First-principles data

C26H12F6P2S4 (P-1, no. 2) by r2SCANh => calculated bandgap energy 1.71 eV
ZrCo5 (P6/mmm) by hybrid DFT (HSE06) (remark: doubtful; without LO-TO splitting) => highest Γ-point phonon frequency 337 cm^-1
ScPb2TaO6 (P4/mmm) by revTPSS (remark: doubtful) => me* 0.44 m_e
PbCd4S3Se2 (I4mm) by DFT-LDA => density of states N(E) averaged over approximately EF ± 0.2 eV 0.134 states/eV per atom
Co2Ag (I4/mmm) by DFT-LDA => density of states N(E) averaged over approximately EF ± 0.2 eV 0.811 states/eV per atom, ⟨vF⟩ 3.669 10⁵ m/s, degree of spin polarisation around EF -62.46 %, maximum local spin moment 1.640 Bohr magnetons
Pb3SnTe3S (Cm, no. 8) by DFT (r2SCAN) => calculated minimum direct energy gap 0.781 eV
Kr (Fm-3m) by HSE06+D3 => V/N 54.6 Å³ per atom
Li2In2SiS6 (Cc) by DFT (r2SCAN) => incompressibility 30 GPa
CsPbCO3F (P-6m2, no. 187) by LAK (remark: doubtful: it includes the strain energy of another functional's geometry) => heat of formation -2.05 eV atom⁻¹
NaRuBiSbO6 (R3, no. 146), (0001)-plane biaxial strain: +2.4% by hybrid DFT (HSE06) => calculated bandgap energy 0.00 eV
CrB-type niobium monoboride (Cmcm, no. 63) by WC => density of states N(E) averaged over approximately EF ± 0.2 eV 0.239 states/eV per atom, ⟨vF⟩ 5.916 10⁵ m/s
As4Te3 (R-3m, no. 166) by hybrid DFT (HSE06) => V/N 26.0 Å³ per atom
silver (Pm-3n, no. 223) by hybrid DFT (HSE06) => calculated bandgap energy 0.00 eV [experiment: Ag (Fm-3m): band gap 0 eV (a metal, no gap)]
SiP4Se7 (P-3m1, no. 164) by hybrid DFT (HSE06) (remark: doubtful) => calculated minimum direct energy gap 0.332 eV
Sc2Ag (I4/mmm, no. 139) by DFT (PBEsol) => V/N 21.1 Å³ per atom
zirconium nitride (P-62m, no. 189), constrained to the ZrO lattice by DFT (r2SCAN) => incompressibility 231 GPa [experiment: unstrained ZrN (Fm-3m): bulk modulus 248 GPa]
IrCo4NiGa2 (R-3m) by OFR2 (remark: doubtful: it includes the strain energy of another functional's geometry) => heat of formation -0.06 eV atom⁻¹
PICl6 (P-421m), at 4 GPa by r2SCAN+D3(BJ) => V/N 24.8 Å³ per atom
Al9Tl3N2 (P-3m1, no. 164) by MS-B86bl => density of states N(E) averaged over approximately EF ± 0.4 eV 0.346 states/eV per atom
KMnBr6 (R-3, no. 148) by DFT (r2SCAN) (remark: doubtful) => net spin moment 0.38 μB/atom
TaNbCo4Al2 (P4/mmm, no. 123) by PBEsol+SOC => density of states N(E) averaged over approximately EF ± 0.2 eV 0.429 states/eV per atom, maximum local spin moment 0.977 Bohr magnetons, largest absolute orbital contribution to an atom's magnetic moment 0.044 Bohr magnetons
MnCrB8 (P2/m) by DFT (PBEsol) (remark: without LO-TO splitting) => highest Γ-point phonon frequency 957 cm^-1
Sn7Se5Te2 (R-3m, no. 166), strained +2.25% in shear between [0001] and [1-100] by DFT (PBEsol) => strain energy per atom 2.151 meV per atom, tangential stress 1.103 GPa
PdHF6 (C2/m, no. 12), (001)-plane biaxial strain: +0.75% by r2SCAN+D3(BJ) => V/N 11.7 Å³ per atom
MnCo2Pt8 (C2/m, no. 12), (100)-plane biaxial strain: -2% by DFT (PBEsol) => calculated bandgap energy 0.00 eV
Fe2Co9Pd (P3m1, no. 156), +1% uniaxial deformation along [0001] by DFT (PBEsol) => V/N 11.0 Å³ per atom
TaRuFeTl (F-43m, no. 216) by hybrid DFT (HSE06) => heat of formation 0.29 eV atom⁻¹
BiInSe2Te (R-3m) by DFT-LDA (remark: doubtful: it includes the strain energy of another functional's geometry) => heat of formation -0.34 eV atom⁻¹
aluminum monosulfide (P-3m1, no. 164) by rev-vdW-DF2 => shear modulus (VRH average) 19.74 GPa, isotropic Young's modulus in the Voigt–Reuss–Hill (VRH) scheme 49.58 GPa, C11 108.9 GPa, C12 29.20 GPa, C13 11.01 GPa
AlB3N4 (Cm) by GFN1-xTB (tight binding) (remark: doubtful: it relaxed to a cell whose proportions differ from the given one's by over 8%) => aggregate shear-wave velocity VS 4.895 km s⁻¹, Debye temperature from elastic wave velocities 770.8 K
Li3VO4 (P2/c), -1% uniaxial strain along [010] by DFT (r2SCAN) => V/N 8.3 Å³ per atom [experiment: unstrained Li3VO4 (Pmn21): volume 10.65 Å³/atom (diffraction)]
CdHgSSe (Pmm2) by DFT (r2SCAN) => a 4.273 Å, unit-cell parameter b 4.276 Å, lattice constant c 6.021 Å, ρ_calc 6.401 g/cm^3, average distance from each atom to its closest neighbor 2.588 Å